Calculated properties

TeS (P1, No. 1), -2% biaxial strain in the (001) plane | PET-OMat-S+D3(BJ) (machine-learned potential) | average volume per atom: 25.8 Å³/atom
Ta2NbCN2 (Imm2, No. 44) | SevenNet-0 (machine-learned potential) | bulk modulus B: 255 GPa
Rh8PdPt (P4/m, No. 83) | MACE-MPA-0 (machine-learned potential) | lowest zone-center optical phonon frequency (negative if imaginary): 117.9 cm⁻¹
FeCoNiZnN (Pmmm, No. 47) | HSE06 | calculated band gap: 0.00 eV
Al3AsSb2 (P3m1, No. 156) | PBEsol | mh* (harmonic average over directions): 0.182 m0 | GH: 31.26 GPa | Hill-averaged Young's modulus: 79.54 GPa | stiffness matrix element C11: 104.7 GPa | stiffness matrix element C12: 36.75 GPa
GeSc2STe3 (R3m, No. 160) | r2SCAN+rVV10 | lattice parameter along the a axis: 3.934 Å | c: 40.98 Å | ρ_calc: 5.237 g/cm^3 | ⟨dNN⟩: 2.759 Å | distance from scandium to the closest atom in its first coordination shell: 2.720 Å | maximum distance from Sc to its first-shell neighbors: 2.847 Å
ZnGeAs2 (C2, No. 5) | r2SCAN | lattice parameter along the a axis: 5.630 Å | unit cell dimension b: 5.628 Å | c: 5.687 Å | ρ_calc: 5.305 g/cm^3 | ⟨dNN⟩: 2.435 Å | average nearest-neighbor distance around Zn (CN = 4): 2.425 Å [measured: ZnGeAs2 (chalcopyrite, I-42d): density = 5.325 g/cm³ (298 K, X-ray)]
Mg2Ir3Sb (P-3m1, No. 164) | HSE06 | density of states within about 0.2 eV of the Fermi energy: 0.229 states/eV per atom | GH: 92.51 GPa | Hill-averaged Young's modulus: 239.2 GPa | stiffness matrix element C11: 331.8 GPa | stiffness matrix element C12: 128.5 GPa | stiffness matrix element C13: 114.7 GPa
Cd2Zn2SSe3 (R3m, No. 160) | optPBE-vdW (remark: without LO-TO splitting) | highest-frequency Γ mode without LO–TO splitting: 271 cm⁻¹
Hf2TiSeS5 (P1, No. 1) | optB88-vdW (remark: doubtful) | CBM effective mass: 0.65 m0
SiGeCl4 (Pmn21) | r2SCAN+D3(BJ) | formation energy: -1.05 eV/atom
In2Ga2As3Sb (P3m1, No. 156), -0.8% uniaxial strain along [1-100] | PET-OMAD-S (machine-learned potential) | lowest zone-center optical phonon frequency (negative if imaginary): 28.76 cm⁻¹
InGa6As5Sb2 (Imm2, No. 44), -1% biaxial strain in the (001) plane | PBEsol (remark: without LO-TO splitting) | highest-frequency Γ mode without LO–TO splitting: 263 cm⁻¹
Al2TeSeAt2 (P-1) | r2SCAN+D3(BJ) | formation energy: -0.77 eV/atom
NiGe (P63/mmc), on the lattice of NiSn | LDA | lowest zone-center optical phonon frequency (negative if imaginary): 85.09 cm⁻¹
RbKAg2Te2 (P-3m1, No. 164) | PBEsol | ΘD (elastic): 182.6 K
HfNbSi (Ima2, No. 46) | PBEsol | density of states within about 0.2 eV of the Fermi energy: 0.581 states/eV per atom | GH: 118.1 GPa | Hill-averaged Young's modulus: 288.9 GPa | isotropic Poisson ratio (VRH): 0.223 | speed of sound (longitudinal, polycrystalline): 5.823 km s⁻¹ | transverse acoustic velocity vT in polycrystalline form: 3.478 km s⁻¹
CsGeFBr2 (P2_1/m, No. 11) | r2SCANh+SOC | average volume per atom: 30.2 Å³/atom
BaIr2Sn2 (I4/mmm, No. 139) | PBEsol | density of states within about 0.2 eV of the Fermi energy: 0.358 states/eV per atom | GH: 44.37 GPa | Hill-averaged Young's modulus: 113.0 GPa | stiffness matrix element C11: 152.8 GPa | stiffness matrix element C12: 63.40 GPa | stiffness matrix element C13: 58.19 GPa
NaLiCdTiO4 (I-4, No. 82), -1.5% biaxial strain in the (001) plane | r2SCAN | lattice parameter along the a axis: 4.934 Å | c: 8.733 Å | ρ_calc: 3.972 g/cm^3 | ⟨dNN⟩: 1.947 Å | distance from lithium to the closest atom in its first coordination shell: 1.998 Å | maximum distance from Li to its first-shell neighbors: 1.998 Å
Ag5Cu (Pmmm) | r2SCAN | lattice parameter along the a axis: 2.845 Å | unit cell dimension b: 3.959 Å | c: 8.720 Å | ρ_calc: 10.19 g/cm^3 | ⟨dNN⟩: 2.796 Å
CaZnOSe (P6_3mc, No. 186) | PBEsol (remark: without LO-TO splitting) | highest-frequency Γ mode without LO–TO splitting: 590 cm⁻¹
Mg3N2 (P6_3/mmc, No. 194), +1% biaxial strain in the (0001) plane | revPBE0 | calculated direct gap Eg,dir: 3.170 eV [measured: unstrained Mg3N2 (Ia-3): band gap = 2.8 eV]
TaNb2Mo2Rh (I4mm), at 16 GPa | PET-OMAD-S (machine-learned potential) | lowest zone-center optical phonon frequency (negative if imaginary): 81.90 cm⁻¹
Ba2SnPbO6 (C2/m, No. 12), -1% uniaxial strain along [100] | MACE-MPA-0 (machine-learned potential) (remark: without LO-TO splitting) | highest-frequency Γ mode without LO–TO splitting: 644 cm⁻¹
RbIn2TlSe4 (P-6m2, No. 187) | DSH+SOC | calculated direct gap Eg,dir: 1.816 eV
Li3Cl2At (Imm2, No. 44), +2.4% biaxial strain in the (001) plane, other dimensions held | HSE06 | calculated band gap: 4.17 eV
RhAu2Zn3 (P4/mmm, No. 123) | PBEsol | lowest zone-center optical phonon frequency (negative if imaginary): 54.17 cm⁻¹ | phonon-limited basal-plane resistivity at 300 K: 8.598 uOhm cm | ρph(300 K) along c: 8.274 uOhm cm | electron-phonon coupling strength λ: 0.296 | electron MFP at 300 K: 14.94 nm
AuBiTe2 (R-3m) | PBEsol | ΘD (elastic): 147.8 K
V5Pb (Cmmm, No. 65) | r2SCAN (remark: without LO-TO splitting) | highest-frequency Γ mode without LO–TO splitting: 320 cm⁻¹
Cs2TlIrCl6 (Fm-3m, No. 225) | HSE12 | calculated direct gap Eg,dir: 3.776 eV
CdHg3Se2STe (Cm) | r2SCAN+SOC | average volume per atom: 29.6 Å³/atom